Computed values

crystal; symmetry; system; observed; functional; remark; result
intermetallic Ti3Cu2; No. 139; -; -; r2SCAN meta-GGA; -; "lattice constant a 3.079 Å; lattice constant c 15.54 Å; density 6.103 g/cm³; mean distance to the nearest neighbour 2.622 Å; shortest distance from Cu to its first shell of neighbours 2.529 Å; longest distance from Cu to its first shell of neighbours 3.241 Å"
intermetallic Sc2HfIr2; No. 164; -; -; r2SCAN meta-GGA; -; "lattice constant a 4.469 Å; lattice constant c 5.694 Å; density 11.00 g/cm³; mean distance to the nearest neighbour 2.757 Å"
AlBAs2; No. 115; -0.8% strain applied along the [001] axis; -; r2SCAN meta-GGA; -; "lattice constant a 3.668 Å; lattice constant c 5.374 Å; density 4.310 g/cm³; mean distance to the nearest neighbour 2.221 Å; shortest distance from B to its first shell of neighbours 2.162 Å; longest distance from B to its first shell of neighbours 2.162 Å"
BaIn2TeSe3; C2; -3% biaxial strain in the (100) plane; -; r2SCAN meta-GGA; -; "lattice constant a 6.916 Å; lattice constant b 11.38 Å; lattice constant c 6.443 Å; density 5.380 g/cm³; mean distance to the nearest neighbour 2.740 Å; shortest distance from Ba to its first shell of neighbours 3.324 Å"
AlB2-type zirconium diboride; -; -; a = 3.167, c = 3.531 Å (AlB2-type hexagonal (C32), ceramic, X-ray diffraction), density 6.12 g/cm³ (hexagonal); r2SCAN meta-GGA; -; "lattice constant a 3.167 Å; lattice constant c 3.553 Å; density 6.073 g/cm³; mean distance to the nearest neighbour 2.069 Å; shortest distance from B to its first shell of neighbours 1.828 Å; longest distance from B to its first shell of neighbours 1.828 Å"
BaPb3S4 (barium lead sulfide); No. 65; -0.8% strain applied along the [010] axis; -; r2SCAN meta-GGA; -; "lattice constant a 8.624 Å; lattice constant b 12.07 Å; lattice constant c 4.314 Å; density 6.560 g/cm³; mean distance to the nearest neighbour 2.999 Å; shortest distance from Pb to its first shell of neighbours 2.964 Å"
Ge5Si3; Pm; -; -; r2SCAN meta-GGA; -; "lattice constant a 6.487 Å; lattice constant b 3.930 Å; lattice constant c 6.795 Å; density 4.289 g/cm³; mean distance to the nearest neighbour 2.402 Å; β of the conventional cell 90.01 °"
silicon phosphide (SiP); No. 164; -; SiP (Cmc21): density 2.4 g/cm³ (powder); rev-vdW-DF2; -; "lattice constant a 3.549 Å; lattice constant c 7.532 Å; density 2.387 g/cm³; mean distance to the nearest neighbour 2.284 Å"
Al4P2AsSb; No. 156; -; -; r2SCAN meta-GGA; -; "lattice constant a 4.018 Å; lattice constant c 13.26 Å; density 3.283 g/cm³; mean distance to the nearest neighbour 2.432 Å"
Cs2Al2P2S; No. 12; -; -; r2SCAN meta-GGA; -; "lattice constant a 13.10 Å; lattice constant b 3.976 Å; lattice constant c 8.762 Å; density 3.508 g/cm³; mean distance to the nearest neighbour 2.638 Å; β of the conventional cell 120.9 °"
intermetallic HfZrIn; No. 129; under biaxial strain of -3.6% in the (110) plane; -; r2SCAN meta-GGA; -; "lattice constant a 4.184 Å; lattice constant c 7.545 Å; density 9.685 g/cm³; mean distance to the nearest neighbour 2.881 Å; shortest distance from Hf to its first shell of neighbours 2.870 Å; longest distance from Hf to its first shell of neighbours 3.273 Å"
ordered AlP0.5As0.5; No. 26; +0.5% strain applied along the [100] axis; -; r2SCAN meta-GGA; -; "lattice constant a 3.953 Å; lattice constant b 6.798 Å; lattice constant c 6.458 Å; density 3.059 g/cm³; mean distance to the nearest neighbour 2.393 Å; shortest distance from P to its first shell of neighbours 2.370 Å"
ordered Ta0.75Nb0.25; No. 63; -; -; r2SCAN meta-GGA; -; "lattice constant a 6.625 Å; lattice constant b 9.330 Å; lattice constant c 4.672 Å; density 14.62 g/cm³; mean distance to the nearest neighbour 2.845 Å"
Ta2Nb2AsN3; No. 25; under biaxial strain of +0.8% in the (001) plane; -; r2SCAN meta-GGA; -; "lattice constant a 3.008 Å; lattice constant b 3.056 Å; lattice constant c 10.92 Å; density 11.00 g/cm³; mean distance to the nearest neighbour 2.310 Å; shortest distance from N to its first shell of neighbours 2.275 Å"
indium monosulfide (InS); No. 58; under biaxial strain of +0.8% in the (001) plane; "InS (orthorhombic, Pnnm): a = 4.451, b = 10.65, c = 3.946 Å (single crystal, 275 K, single-crystal X-ray diffraction, on the paper's own axes); unstrained InS (Pnnm): density 5.18 g/cm³"; r2SCAN meta-GGA; -; "lattice constant a 4.754 Å; lattice constant b 10.74 Å; lattice constant c 3.952 Å; density 4.837 g/cm³; mean distance to the nearest neighbour 2.534 Å; shortest distance from S to its first shell of neighbours 2.534 Å"
CsClF6; No. 166; +1% strain applied along the [11-20] axis; -; r2SCAN meta-GGA; doubtful: two programs disagree under PBEsol; "lattice constant a 5.723 Å; lattice constant c 15.10 Å"
B2PSb; R3m; -1% uniaxial strain along [11-20]; -; r2SCAN meta-GGA; -; "lattice constant a 3.470 Å; lattice constant c 34.10 Å; density 4.915 g/cm³; mean distance to the nearest neighbour 2.047 Å; shortest distance from Sb to its first shell of neighbours 2.167 Å; longest distance from Sb to its first shell of neighbours 2.293 Å"
Zn2HgSe2Te; Cm; -; -; r2SCAN meta-GGA; -; "lattice constant a 7.273 Å; lattice constant b 4.199 Å; lattice constant c 10.50 Å; density 6.389 g/cm³; mean distance to the nearest neighbour 2.540 Å; β of the conventional cell 90.00 °"
Ga2B4As3Sb3; No. 156; under biaxial strain of -1% in the (0001) plane; -; r2SCAN meta-GGA; -; "lattice constant a 3.716 Å; lattice constant c 18.61 Å; density 5.764 g/cm³; mean distance to the nearest neighbour 2.226 Å; shortest distance from B to its first shell of neighbours 2.069 Å; longest distance from B to its first shell of neighbours 2.278 Å"
BeZnS2 (beryllium zinc sulfide); No. 156; -1% strain applied along the [1-100] axis; -; r2SCAN meta-GGA; -; "lattice constant a 3.596 Å; lattice constant c 6.001 Å; density 3.400 g/cm³; mean distance to the nearest neighbour 2.163 Å; shortest distance from S to its first shell of neighbours 2.099 Å; longest distance from S to its first shell of neighbours 2.313 Å"
V2NiSi (vanadium nickel silicide); No. 123; -; -; r2SCAN meta-GGA; -; "lattice constant a 3.490 Å; lattice constant c 3.948 Å; density 6.517 g/cm³; mean distance to the nearest neighbour 2.468 Å"
Hf2Zr2CN3; No. 65; -; -; r2SCAN meta-GGA; -; "lattice constant a 6.494 Å; lattice constant b 9.177 Å; lattice constant c 3.239 Å; density 10.21 g/cm³; mean distance to the nearest neighbour 2.283 Å"
ordered Sn0.5Si0.5O2; No. 17; -; -; HSE06 hybrid DFT; -; "lattice constant a 5.312 Å; lattice constant b 8.221 Å; lattice constant c 5.058 Å; density 3.170 g/cm³; mean distance to the nearest neighbour 1.721 Å"
Pb4SSeTe2; No. 160; at a pressure of 3 GPa; -; r2SCAN meta-GGA; -; "lattice constant a 4.379 Å; lattice constant c 42.76 Å; density 8.385 g/cm³; mean distance to the nearest neighbour 3.067 Å; mean distance from the Pb site to its 6 nearest neighbours 3.095 Å"
Cs2AgCl7 (cesium silver chloride); No. 139; +1.6% strain applied along the [001] axis; -; r2SCAN meta-GGA; -; "lattice constant a 7.687 Å; lattice constant c 10.71 Å; density 3.263 g/cm³; mean distance to the nearest neighbour 2.619 Å; shortest distance from Cl to its first shell of neighbours 2.298 Å; longest distance from Cl to its first shell of neighbours 2.324 Å"
BaCu2Al; R-3m; +2.25% uniaxial strain along [0001]; -; r2SCAN meta-GGA; -; "lattice constant a 4.291 Å; lattice constant c 17.59 Å; density 5.177 g/cm³; mean distance to the nearest neighbour 2.680 Å; shortest distance from Al to its first shell of neighbours 2.496 Å; longest distance from Al to its first shell of neighbours 2.496 Å"
YAgSn2S4 (yttrium silver tin sulfide); No. 10; -2% strain applied along the [001] axis; -; r2SCAN meta-GGA; -; "lattice constant a 6.924 Å; lattice constant b 4.038 Å; lattice constant c 6.968 Å; density 5.072 g/cm³; mean distance to the nearest neighbour 2.794 Å; shortest distance from Y to its first shell of neighbours 2.743 Å"
HfSeH2; No. 160; -; -; HSE06 hybrid DFT; -; "lattice constant a 3.473 Å; lattice constant c 13.69 Å; density 9.037 g/cm³; mean distance to the nearest neighbour 2.166 Å"
Hf2ZrCN2; No. 69; -; -; r2SCAN meta-GGA; -; "lattice constant a 4.581 Å; lattice constant b 4.583 Å; lattice constant c 13.80 Å; density 11.19 g/cm³; mean distance to the nearest neighbour 2.273 Å; mean distance from Hf to its 6 nearest neighbours 2.286 Å"
Cs2Y2S3Te; No. 156; -; -; r2SCAN meta-GGA; -; "lattice constant a 4.185 Å; lattice constant c 16.59 Å; density 4.406 g/cm³; mean distance to the nearest neighbour 3.008 Å; shortest distance from Y to its first shell of neighbours 2.791 Å; longest distance from Y to its first shell of neighbours 3.051 Å"
intermetallic Rh2Pt; No. 71; -; -; r2SCAN meta-GGA; -; "lattice constant a 2.721 Å; lattice constant b 3.844 Å; lattice constant c 8.167 Å; density 15.59 g/cm³; mean distance to the nearest neighbour 2.705 Å"
intermetallic GaAuBi2; No. 160; -; -; r2SCAN meta-GGA; -; "lattice constant a 4.413 Å; lattice constant c 22.84 Å; density 8.854 g/cm³; mean distance to the nearest neighbour 2.746 Å; shortest distance from Au to its first shell of neighbours 2.778 Å; longest distance from Au to its first shell of neighbours 2.786 Å"